{"compound": "Zr4AlN3", "space_group": "P6_3/mmc, No. 194", "method": "PW91", "calculated band gap [eV]": 0.00}
{"compound": "GaAl2N3", "space_group": "Immm, No. 71", "system": "+2% biaxial strain in the (001) plane, other dimensions held", "method": "HSE06@PBE", "calculated band gap [eV]": 3.45, "experiment": "GaAl2N3 (alloy, P63mc): band gap = 4.87 eV (film, optical transmittance and reflectance)"}